## Se5TaTe3W3 in Pm, No. 6, -1.5% axial strain in the [100] direction
PBE+D3(BJ) results
strain energy: 2.553 meV per atom
uniaxial stress (tension positive): -2.444 GPa

## příbramite (CuSbSe2), under biaxial strain of -3% in the (010) plane, other dimensions fixed
HSE06+D3(BJ) results
theoretical lowest direct bandgap: 1.358 eV

## AlAsIn3P3 in Pm, No. 6
GGA-PBE results
mean atomic volume: 25.6 A^3/atom

## Mo6Ti in Fmmm, No. 69, biaxially strained by -0.8% in the (010) plane
LDA results
electronic density of states near the Fermi level (within about 0.2 eV): 0.701 states/eV per atom

## Mn4ZnO8 in C2/m, +2.4% biaxial strain in the (001) plane
GGA-PBE results
lattice constant a: 10.24 Å
lattice parameter b: 5.995 Å
c: 6.022 Å
ρ: 4.513 g/cm^3
mean nearest-neighbor separation: 1.960 Å
shortest bond length from O to its first coordination sphere: 1.921 Å

## GeN4SiZn2 in Pc, No. 7, biaxially strained by -3% in the (010) plane
GGA-PBEsol results
orientationally averaged effective hole mass (harmonic average): 1.070 mₑ
average in-plane stress (σxx + σyy)/2 (tensile > 0): -12.75 GPa

## ordered Ta0.5Nb0.5N in Imm2, No. 44, Imm2 ordering, 75% unlike pairs
LAK results
electronic density of states near the Fermi level (within about 0.4 eV): 0.049 states/eV per atom

## Ge2AsP, sheet, +3% biaxial strain in its plane
GGA-PBE results
remark: doubtful
valence band maximum below the vacuum level: 5.36 eV

## LiPd2Sn in Fm-3m
GGA-PBE results
lattice constant a: 6.352 Å
ρ: 8.774 g/cm^3
mean nearest-neighbor separation: 2.750 Å
measured: a = 6.264 Å (Heusler L21, 300 K, powder XRD)

## AlLiO2 in P41212, No. 92, biaxially strained by +1.6% in the (001) plane
GGA-PBEsol results
strain along the (001) plane normal: -1.252 %

## Zn4SbB3O10 in Cm
HSE06@PBE results
theoretical lowest direct bandgap: 4.245 eV

## BiLi2O6V in R3, No. 146, biaxially strained by +2% in the (0001) plane
GGA-PBEsol results
mean atomic volume: 11.4 A^3/atom